With GGA-PBEsol, we obtain for orthorhombic CdZn$_{2}$Li$_{3}$Rb$_{3}$S$_{6}$ (F222) an energy of mixing from RbLiCdS2 and RbLiZnS2 in the I-4m2 structure of -2.023 meV/atom and a hole mass (harmonic mean over directions) of 0.889 m_e.

Calculations on a Sc-on-Ca substitution (ScCa) in rhombohedral calcium copper sulfide CaCu$_{3}$S$_{3}$ (R$\bar{3}$) (1 in 8) with DFT-LDA yield a density of states within about 0.4 eV of the Fermi level of 0.597 states/eV per atom.

Calculations on a Ge-on-Ag substitution (GeAg) in 3R-GaAgO$_{2}$ (1 in 7) with r2SCAN meta-GGA yield a lattice constant a of 2.975 Å, a lattice constant c of 18.72 Å, a mean distance from the doped site to its 2 nearest neighbours of 2.119 Å and a change in volume per atom of -0.060 %.

With r2SCAN meta-GGA, we obtain for a S-on-I substitution (SI) in rhombohedral Sr$_{2}$RbO$_{6}$I (R$\bar{3}$) (1 in 4) a net spin moment of the cell of 1 μB and a largest spin moment on one atom of 0.154 μB.

Calculations on Co2AgAl4 (R-3m) with optB86b-vdW yield a density of states within about 0.2 eV of the Fermi level of 0.558 states/eV per atom, a spin polarisation near the Fermi level of -25.82 % and a largest spin moment on one atom of 0.584 μB.

Calculations on the (11$\bar{2}$0) surface plane of rhombohedral Ga$_{3}$In$_{2}$AsSb$_{4}$ (R3m) (6.6 Å film) with GGA-PBEsol yield an electron affinity of 4.58 eV.

Calculations on a neutral F vacancy in NaBaGaF6 (P312) (27-atom cell, from the pure elements) with HSE06 hybrid DFT yield a defect formation energy of 5.96 eV.

With r2SCAN meta-GGA, we obtain for trigonal Na-Bi compound Na$_{3}$Bi (P$\bar{3}$c1) a volume of 30.7 Å³/atom.

With HSE06 hybrid DFT, we obtain for an Au-on-Ru substitution (AuRu) in orthorhombic La-Ru compound La$_{3}$Ru (Pnma) (1 in 8) a substitution energy of -0.65 eV.

Calculations on the (10$\bar{1}$0) surface plane of hexagonal Hf-Ir-Au-Al compound Hf$_{3}$IrAu$_{2}$Al$_{3}$ (P$\bar{6}$2m) (5.8 Å film) with GGA-PBEsol yield a density of states within about 0.2 eV of the Fermi level of 0.798 states/eV per atom.

With SG4, we obtain for monoclinic tantalum molybdenum vanadium carbide Ta$_{4}$MoVC$_{6}$ (C2/m) a calculated band gap of 0.00 eV.

Calculations on the (101) surface of Ti6CSb2 (Fm-3m) (4.8 Å film) with GGA-PBEsol yield a mean distance to the nearest neighbour of 2.244 Å, a distance between the film's outermost nuclei of 2.909 Å and a shortest distance between two atoms of 2.044 Å.

With r2SCAN meta-GGA, we obtain for triclinic palladium silicide Pd$_{13}$Si$_{2}$ (P$\bar{1}$) a lattice constant a of 5.004 Å, a lattice constant b of 6.448 Å, a lattice constant c of 7.477 Å, a density of 10.84 g/cm³, a mean distance to the nearest neighbour of 2.453 Å and a shortest distance between two atoms of 2.334 Å.

With HSE06 hybrid DFT, we obtain for GeSiO4 (Cmmm) a calculated band gap of 5.38 eV.

With HISS, we obtain for a F-on-O substitution (F$_{O}$) (2-fold site) in alpha-VNaO$_{3}$ (1 in 24) a calculated widest gap near the Fermi level of 3.490 eV, a calculated gap between filled and empty levels of 3.490 eV, a net spin moment of the cell of 1 μB and a largest spin moment on one atom of 0.748 μB. Measurements on undoped VNaO3 (C2/c) find a band gap of 3.1 eV (powder, 295 K, diffuse reflectance).

Calculations on Al substituting for Zn (next to 2 Ga and 1 Zn) in Ba3Zn4Ga2 (C2/m) (1 in 12) with SG4 (remark: doubtful: the cells may differ in a second way, such as a distortion that only some of them made, so their differences needn't come from the stated change) yield a density of states within about 0.4 eV of the Fermi level of 0.906 states/eV per atom.